Q: What does LDA give for BiPOS2 (P4/nmm, #129) (under 2 GPa pressure)?
A: The V/N is 17.1 Å3/atom.

Q: What does HSE give for Y2SiCrO8 (I-4, #82)?
A: The calculated min. direct gap is 2.081 eV and the median optical transition energy is 7.418 eV.

Q: What does PET-OMAD-S+D3(BJ) (machine-learned potential) give for Al2SeSCl2 (Pm, #6) (ε_[010] = -2.4%, uniaxial)?
A: The ΔE vs. the undeformed cell is 3.171 meV/atom and the uniaxial stress (tension positive) is -1.872 GPa.

Task: estimate the GGA-PBEsol result for Li2HgGeS3Se (Cc).
Answer: electron effective mass 0.17 m_0

Q: What does HSE give for Ba3RuSb2O6 (P-3m1, #164)?
A: The calculated Eg is 0.00 eV.

Task: estimate the HSE result for AgMnInTe3 (Cm) (spins up-up-down).
Answer: maximum spin magnetic moment on a single atom 4.389 μB and E − E(FM start) -33.61 meV per Mn atom

Task: estimate the HSE12 result for Ir2Ga2Sn (P-3m1, #164).
Answer: V/N 17.0 Å3/atom

Q: What does GGA-PBEsol give for K4Pt2Te3Se (Cm, #8) ((100)-plane biaxial strain: +1.6%) (remark: doubtful)?
A: The harmonic average of the effective mass of holes over crystal directions is 1.454 m_0.

Q: What does GGA-PBEsol give for Sc2IrNi2Pt (C2/c, #15) (under +3.38% shear between [001] and [010])?
A: The density of states within about 0.4 eV of the Fermi energy is 0.861 states/eV per atom, the ΔE vs. the undeformed cell is 4.280 meV/atom and the shear component of the stress tensor is 2.719 GPa.

As measured, unstrained GaS (P63/mmc) has a smallest direct gap of 2.79 eV (powder, diffuse reflectance).
Task: estimate the LDA result for beta-GaS (P63/mmc) (+2.25% shear strain between [11-20] and [1-100]).
Answer: calculated min. direct gap 1.646 eV

Q: What does GGA-PBEsol give for Sr4PbSnS6 (C2/m, #12) (remark: doubtful)?
A: The electron effective mass is 0.22 m_0.

Task: estimate the GGA-PBEsol result for Hf4Ru5Zn (P4/mmm, #123).
Answer: density of states within about 0.2 eV of the Fermi energy 0.361 states/eV per atom, GH 101.6 GPa, Hill Young's modulus EH 262.9 GPa, elastic tensor component C11 373.4 GPa, elastic tensor component C12 136.5 GPa and elastic tensor component C13 125.6 GPa